Computed values

We ran hybrid DFT (HSE06) on CaFe2O4-type BaLa₂O₄ and found that its calculated least direct gap is 4.62 eV and its calculated band gap with spin-orbit coupling is 4.51 eV. We ran DFT (r2SCAN) on the Mg₄HgCd₁₁Te₁₆ (110) surface (#121) and found that its surface energy is 0.28 J/m2. We ran DFT (r2SCAN) on Li at an interstitial site (Liᵢ) in Gd₂Mo₃O₁₂ (#113) (remark: may include the filling of a band) and found that its binding energy of one added Li atom is 1.07 eV and its voltage for one added Li atom is 1.07 V. We ran the study of a defect (r2SCAN, against HSE06's band edges, with one trapped carrier's self-interaction removed) on Sc on Hf's site in Hf2(CN2)N2 (P-3m1) and found that its defect's formation energy in mid-gap, under the growth that favours it is 0.74 eV. When YWB4 (Pbam) is calculated with DFT (r2SCAN), the shear modulus is 206 GPa and the Young's modulus is 475 GPa. When ScPd₄In₃ (#139) is calculated with DFT (r2SCAN), the bulk modulus is 133 GPa. We ran DFT (r2SCAN) on interstitial S in MgCu5 (R32) (remark: sensitive to the k-mesh, with the framework broken) and found that its binding energy of one added S atom is -0.65 eV. When Ba(BrO₃)₂ (#43) is calculated with r2SCAN+rVV10, the density is 4.12 g/cm³, the energy above competing phases is 116 meV/atom and the cohesive energy is 3.26 eV/atom. When CoPd₃ (#62) is calculated with DFT (r2SCAN), the net moment is 0.77 μB/atom. Measurements on CoPd3 (alloy, Fm-3m) find a saturation moment per atom of 0.85 μB (magnetic induction). We ran DFT (r2SCAN) on the Fe₇Os (100) surface (#229) and found that its surface energy is 2.60 J/m2. When Cs₂Pd₂Hg (#166) is calculated with DFT (r2SCAN) (remark: the magnetic order is undecided), the largest atomic moment is 0.01 μB, the magnetisation is 0.02 T and the size of the spin polarisation at Fermi level is 5 %. We ran DFT (r2SCAN) on SrMgO2 (P3121) and found that its shear modulus is 42 GPa and its Young's modulus is 110 GPa. We ran a fit to the RPA's screening (on r2SCAN's bands) on B₃₁AsN₃₂ (#44) and found that its inverse range of the screening is 1.37 Å⁻¹. We ran hybrid DFT (HSE06) on Ba2Ga6O11 (Pnnm) and found that its calculated least direct gap is 4.63 eV, its density is 5.58 g/cm³ and its energy above competing phases is 1 meV/atom. When moissanite-6H (SiC) is calculated with hybrid DFT (HSE06), the calculated band gap is 2.91 eV. Measurements on it find a band gap of 2.86 eV (6H, 300 K). We ran hybrid DFT (HSE06) on BaLaGaO₄ (#19) and found that its volume is 15.3 Å³/atom. Experimentally, it has a volume of 15.42 Å³/atom (diffraction).